Computed values

K2BiNbO6 [Fm-3m], substitutional nitrogen on the oxygen site (N_O), 1 in 18 by PBE (remark: doubtful: the moment doesn't fit the electron count, so bands are partly filled on this k-mesh) → net spin magnetization integrated over the cell 1.147 Bohr magnetons, max. atomic spin moment ms 0.594 Bohr magnetons
MoAl5 [P6322] by PBE → calculated band gap 0.00 eV
ordered Sb2Se1.5Te1.5 [Cm] by PBE+D3(BJ) → cell volume per atom 28.9 Å³/atom
CrNbS2Se2 [P2/m] by MACE-MPA-0 (machine-learned potential) (remark: doubtful: it includes the strain energy of another functional's geometry) → E_form -0.69 eV per atom
Hf, (10-10) slab, about 11 Å thick, with Ti for the outermost Hf by PBEsol (remark: doubtful) → density of states N(E) averaged over approximately EF ± 0.2 eV 1.674 states/eV per atom, max. atomic spin moment ms 0.000 Bohr magnetons, spin polarization near the Fermi level 17.06 %
(110) Mg4Ni3 surface [C2/m], 11.4 Å film by AM05 → workfunction 3.09 eV
SnSb2Te4 [R-3m], atomically thin sheet, 2 layers by LDA → valence band maximum below the vacuum level 4.80 eV
RuRhAl2 [P4/mmm], neutral rhodium antisite on the ruthenium site (Rh_Ru), 32-atom cell, from the pure elements by MACE-MPA-0 (machine-learned potential) → formation enthalpy -0.86 eV
Pd2Pt4Ge3 [Amm2] by PBEsol (remark: doubtful: it includes the strain energy of another functional's geometry) → E_form -0.46 eV per atom
In6GaAs7 [P1], neutral vacancy on the indium sublattice (V_In) (site 1 of 6), 28-atom cell by PBEsol → average outward movement of the atoms coordinating the defect site -0.427 Å, largest atomic shift in the host crystal 0.497 Å
BaPbNb2O6 [P4/mmm] by MACE-MPA-0 (machine-learned potential) → cell volume per atom 14.2 Å³/atom
LaThIr6B4 [P6/mmm] by PET-MAD-S 1.6 (machine-learned potential) → E_form -0.73 eV per atom
TiNbRu4Al2 [R-3m], (10-10) surface, 5.0 Å film by PBEsol → workfunction 4.27 eV
ordered Ga0.5Al0.5N [P3m1], substitutional boron on the gallium site (B_Ga), 1 in 9 by PBE → substitutional energy 0.11 eV
VW3Si8 [Immm], (010) surface, 11.8 Å film by PBE → density of states N(E) averaged over approximately EF ± 0.2 eV 0.571 states/eV per atom
TaNb2BiO10 [Amm2] by PBE → lattice parameter a 7.253 Å, cell length b 7.248 Å, cell parameter along the c axis 9.639 Å
(111) L12 AuCu3 surface, 10.7 Å film by PBE (remark: doubtful: it includes the strain energy of another functional's geometry) → surface energy 1.33 J m-2
Lu3ScAu4Sn4 [P-43m] by PET-OMAD-S (machine-learned potential) → bulk modulus B0 90 GPa
(100) ordered Hf0.5Ti0.5O2 surface [C2], 4.8 Å film by PBE → E_vac − E_CBM 4.04 eV
Ba3ZrTi2O9 [Amm2], substitutional phosphorus on the oxygen site (P_O) (next to 2 Ti), 11.1% P by HSE06 (remark: doubtful) → calculated maximum gap around the Fermi energy 1.906 eV, net spin magnetization integrated over the cell 0.000 Bohr magnetons, max. atomic spin moment ms 0.000 Bohr magnetons
MnZnTe2 [P-3m1] by MACE-MPA-0 (machine-learned potential) → bulk modulus B0 48 GPa
CdSnS3 [R3m], atomically thin sheet, 2 layers by LDA → density of states N(E) averaged over approximately EF ± 0.2 eV 0.264 states/eV per atom
Ca6Cu3Al19Sn2 [Cmm2], middle pair by r²SCAN → density of states N(E) averaged over approximately EF ± 0.4 eV 0.254 states/eV per atom
WTaSe3Te [P3m1], Ga substituting for W, 1 in 4 by optB88-vdW → density of states N(E) averaged over approximately EF ± 0.4 eV 0.549 states/eV per atom
ordered GaTe0.5Se0.5 [P6_3mc], atomically thin sheet, 2 layers by revTPSS → harmonic mean of the directional hole effective masses 0.200 mₑ
LiCuClBr [P3m1], (11-20) surface, 5.8 Å film by HSE06 → calculated band gap 4.19 eV
alpha-GeSe, atomically thin sheet, 1 layer by HSE06@PBE → calculated band gap 1.51 eV [expt.: GeSe (Pnma): band gap 1.26 eV (nanostructure, 4 layers, diffuse reflectance)]
(11-20) ordered Cd0.6Zn0.4S0.6Se0.4 surface [R3m], 6.1 Å film by PET-MAD-S 1.6+D3(BJ) (machine-learned potential) → surface energy 0.57 J m-2
Na2InGa3O6, sheet by PBE → calculated band gap 0.80 eV
Pt2CuAl2 [P3m1], substitutional ruthenium on the platinum site (Ru_Pt) (next to 5 Al, 3 Cu and 3 Pt), 1 in 12 by LAK (remark: doubtful: it includes the strain energy of another functional's geometry) → substitutional energy 1.45 eV
(001) Ta2NbC3 surface [Immm], 14.3 Å film by PET-OMAD-S (machine-learned potential) → surface energy 3.51 J m-2
(100) CaMnSi surface [P4/nmm], 3.9 Å film by PBEsol → magnetization M 1.04 μB per atom